Experiment gives CuSO4 (Pnma) a formation enthalpy of -771.4 kJ/mol (298 K). When CuSO4 (space group Cmcm) is calculated with PBEsol, the formation energy is -1.14 eV atom⁻¹.

We ran PBE on P substituting for Se (next to 4 Cd) in MgCd2Se3 (space group P3m1) (1 in 12) (remark: doubtful: the moment doesn't fit the electron count, so bands are partly filled on this k-mesh) and found that its net spin magnetization integrated over the cell is 0.554 μB and its largest atomic spin magnetic moment is 0.114 μB.

When the neutral lithium interstitial (Liᵢ) in alpha-quartz SiO₂ (space group P3₁21, trigonal) (27-atom host supercell, Si-rich regime) is calculated with PBE+D4, the defect formation energy is 1.58 eV.

When a neutral Nb vacancy in Ti2NbCN2 (space group P3m1) (24-atom cell) is calculated with PBE, the D(E) averaged from about 0.4 eV below to about 0.4 eV above EF is 0.343 states/eV per atom.

When the (100) surface of Cs2FI (space group P4/mbm) (13.1 Å film) is calculated with vdW-DF-C09, the E_surf is 0.27 J/m^2.

When BaFe2S3 (Cmcm) is measured, a = 8.776, b = 11.225, c = 5.283 Å (295 K, powder X-ray diffraction, on the paper's own axes). We ran PBEsol on orthorhombic BaFe₂S₃ (space group Cmcm, orthorhombic) and found that its cell length a is 8.588 Å, its b lattice parameter is 10.37 Å, its cell length c is 5.120 Å, its density ρ is 5.028 g/cm³, its average nearest-neighbor distance ⟨dNN⟩ is 2.318 Å and its average distance from Ba to its 18 nearest neighbors is 3.519 Å.

When a (112̄0)-oriented trigonal MgBeO₂ surface (space group P3m1, trigonal) (slab thickness = 13.5 Å) is calculated with HSE06@PBE, the computed band gap is 5.00 eV.

We ran PBEsol on trigonal AlGaN₂ (space group P3m1, trigonal) and found that its volume per atom is 10.9 A^3/atom.

When MgAl₂Se₄ spinel is calculated with HSE06, the computed band gap is 2.62 eV.

When a (100)-oriented orthorhombic Ga₃PAs₂ surface (space group Imm2, orthorhombic) (slab thickness = 8.0 Å) is calculated with PBE0@PBE, the valence band maximum below the vacuum level is 5.85 eV.

We ran PBE on monoclinic Ba₂FeNiF₈ (space group Cm, monoclinic) and found that its volume per atom is 15.4 A^3/atom.

When a (100)-oriented rutile-type CrO₂ surface (slab thickness = 11.0 Å) is calculated with PBEsol, the magnetization M is 0.67 μB per atom.

When a neutral antimony vacancy defect (Vac(Sb)) (site 2 of 2) in rhombohedral SbNiO₃ (space group R3, rhombohedral) (40 atoms per supercell) is calculated with r2SCAN (remark: doubtful), the net spin magnetization integrated over the cell is 0.283 μB and the largest atomic spin magnetic moment is 1.632 μB.

We ran PBE on the (010) surface of Ag2CuAl2 (space group Immm) (5.9 Å film) and found that its E_surf is 1.08 J/m^2.

When a (100)-oriented monoclinic Ru₂CuAl₆ surface (space group C2/m, monoclinic) (slab thickness = 8.4 Å) is calculated with r2SCAN, the D(E) averaged from about 0.2 eV below to about 0.2 eV above EF is 0.335 states/eV per atom.

We ran PBE on a (100)-oriented monoclinic MoAs₂ surface (space group C2/m, monoclinic) (slab thickness = 15.8 Å) and found that its work function is 4.52 eV.

In the lab, bulk GaSe (P-6m2) shows a smallest direct gap of 2.13 eV (10 K, quoted from Cingolani 1988). When a nanosheet of 2H ε-GaSe (N = 2 layers) is calculated with HSE06@PBE, the computed lowest direct bandgap is 2.249 eV.

When a sheet of HfSn3Se8 (space group P2/m) (2 layers) is calculated with LDA, the D(E) averaged from about 0.2 eV below to about 0.2 eV above EF is 0.098 states/eV per atom.

We ran CHGNet 0.3.0+D3(BJ) (machine-learned potential) on a (0001)-oriented trigonal Te surface (slab thickness = 6.0 Å) and found that its E_surf is 0.35 J/m^2.

When cubic Ru₃Pt (space group Pm3̄m, cubic) is calculated with PBEsol, the D(E) averaged from about 0.2 eV below to about 0.2 eV above EF is 0.987 states/eV per atom and the ⟨vF⟩ is 6.135 10⁵ m/s.

When orthorhombic GeSc₂Te₃S (space group Imm2, orthorhombic) is calculated with LDA, the volume per atom is 25.4 A^3/atom.

We ran HSE06 on a (010)-oriented monoclinic MgCdZn₂S₄ surface (space group Cm, monoclinic) (slab thickness = 5.9 Å) and found that its EA is 3.16 eV.

We ran rev-vdW-DF2 on a nanosheet of rhombohedral GeGaSbTe₄ (space group R3m, rhombohedral) (1-layer slab) and found that its average nearest-neighbor distance ⟨dNN⟩ is 2.907 Å, its height difference Δz between the highest and lowest atoms is 10.52 Å and its cell length a is 4.174 Å.

We ran SevenNet-0 (machine-learned potential) on a (110)-oriented monoclinic AlTaO₄ surface (space group C2/m, monoclinic) (slab thickness = 10.9 Å) and found that its E_surf is 0.79 J/m^2.

We ran PBE on a neutral germanium-on-silicon antisite defect (Ge(Si)) (site 1 of 2) in monoclinic Si₃GeO₈ (space group C2, monoclinic) (24 atoms per supercell) and found that its computed maximum bandgap in the neighbourhood of the Fermi energy is 4.280 eV and its computed gap between the highest occupied and lowest unoccupied levels is 4.280 eV.

When trigonal NbFeB (space group P31m, trigonal) is calculated with PBEsol, the cell length a is 5.920 Å and the cell length c is 3.174 Å.

When a (110)-oriented cubic W surface (space group Im3̄m, cubic) (slab thickness = 8.9 Å) is calculated with PBEsol, the D(E) averaged from about 0.2 eV below to about 0.2 eV above EF is 0.713 states/eV per atom.

We ran PW91 on orthorhombic Pt₂Pd₄Si₃ (space group Amm2, orthorhombic) (remark: doubtful) and found that its D(E) averaged from about 0.4 eV below to about 0.4 eV above EF is 0.207 states/eV per atom.

When substitutional tin on the hafnium site (Sn(Hf)) in trigonal HfMoCN (space group P3m1, trigonal) (sublattice concentration 1/9) is calculated with r2SCAN, the cell length a is 2.992 Å, the cell length c is 5.804 Å, the average distance from the dopant site to its 6 nearest neighbors is 2.445 Å and the relative change in mean atomic volume is 0.846 %.

We ran LDA on ZrVS4 (space group Pc) and found that its largest atomic spin magnetic moment is 1.132 μB.

When monoclinic SnGe₂O₆ (space group C2, monoclinic) is calculated with r2SCAN, the average distance from O to its 2 nearest neighbors is 1.818 Å.

We ran PBEsol0 on a neutral F interstitial in GeSiO4 (space group C2) (36-atom cell) and found that its computed maximum bandgap in the neighbourhood of the Fermi energy is 3.736 eV, its computed gap between the highest occupied and lowest unoccupied levels is 3.211 eV, its net spin magnetization integrated over the cell is 1 μB and its largest atomic spin magnetic moment is 0.511 μB.